crystal & symmetry & case & method & remark & result & expt. \\
\hline
hexagonal ZrAl$_2$ & No. 191 & - & HSE12s & - & density of electronic states g(E) within roughly 0.4 eV on either side of the Fermi level 0.358 states/eV per atom; Γ-point frequency of the computational cell's topmost phonon branch 433.1 cm-1 & - \\
Pb3SnS2Se2 & Cmmm & at 4 GPa & optPBE-vdW & - & V/N 26.5 Å3/atom & - \\
WC-type MoP & - & applied [11$\bar{2}$0]–[1$\bar{1}$00] shear of +1.5% & hybrid DFT (HSE06) & without LO-TO splitting & maximum zone-center phonon frequency (no LO-TO splitting) 424 cm-1 & unstrained MoP (P-6m2): highest zone-centre phonon = 409 cm⁻¹ (single crystal, Raman at room temperature) \\
PtNiSi & P3m1 & +3.6% uniaxial strain along [1-100] & AM05 & - & density of electronic states g(E) within roughly 0.2 eV on either side of the Fermi level 0.442 states/eV per atom; energy relative to the unstrained structure 8.157 meV/atom; uniaxial stress (tension positive) 5.006 GPa & - \\
tetragonal NiCu & No. 141 & - & DFT (r2SCAN) & - & ρ(300 K) 6.5 uOhm cm & - \\
orthorhombic Al$_4$As$_3$Sb & No. 25 & external pressure of 1.5 GPa & DSH & - & calculated band gap 1.50 eV & - \\
tetragonal MgPd$_2$Ga & No. 123 & - & r2SCAN+rVV10 & - & calculated band gap 0.00 eV & - \\
monoclinic ZnIn$_2$GeN$_4$ & No. 6 & - & DFT (LDA) & - & E$_{form}$ -0.27 eV per atom & - \\